Simulation summary

CsKO2 [C2/c] | HSE06 | calculated band gap Eg: 3.43 eV
baddeleyite (ZrO₂), shear strain of +3% between the [010] and [100] directions | LDA | calculated band gap Eg: 3.61 eV [measured: unstrained ZrO2 (P21/c): band gap = 5.5 eV]
Na4GaCl5 [C2/m], +2% biaxial strain in the (001) plane | HSE06 | calculated band gap Eg: 4.74 eV
In₂Ga₃P₅ (indium gallium phosphide) [Cm], uniaxially strained by +2.4% along [010], zero transverse strain | HSE06 | calculated band gap Eg: 1.84 eV [measured: Ga0.6In0.4P (alloy, F-43m): optical gap = 1.85 eV (continuous film 3-3.5 nm thick on GaP(111), ion-implanted and annealed, light absorption edge extrapolation)]